Calculated properties

DFT (PBE) predicts that rutile stannic oxide (P4$_2$/mnm) (remark: doubtful) has a mean electronic relative permittivity of 4.818 and a long-wavelength refractive index (mean over directions) of 2.195. Measurements on it find an electronic permittivity of 4.05 (average over crystal directions) and a refractive index of 1.996 (tetragonal, at 589 nm).
PBE+D3 predicts that tetragonal silicon(IV) sulfide (I-42d) has a lowest optical phonon at the zone centre (negative if imaginary) of 122.7 cm⁻¹.
DFT (PBE) predicts that HfZrCN (P4/mmm) (remark: without LO-TO splitting) has a highest zone-center phonon frequency of 538 cm-1.
revPBE+D3(BJ) gives CdSn2Zn3O6 (Pmm2) (at 6 GPa) a volume of 12.5 Å³/atom.
PET-OMAD-S (machine-learned potential) predicts that YSc$_3$P$_4$ (R-3m) has a volume of 19.0 Å³/atom.
DFT (PBEsol) gives YHf$_2$Zr (Pmm2) (remark: without LO-TO splitting) a highest zone-center phonon frequency of 175 cm-1.
DFT (PBEsol) gives RbAuSe (Cmcm) (+1.5% biaxial strain in the (001) plane) (remark: without LO-TO splitting) a highest zone-center phonon frequency of 236 cm-1.
PBE+D3(BJ) gives GaBNAs (P-6m2) a volume of 15.9 Å³/atom.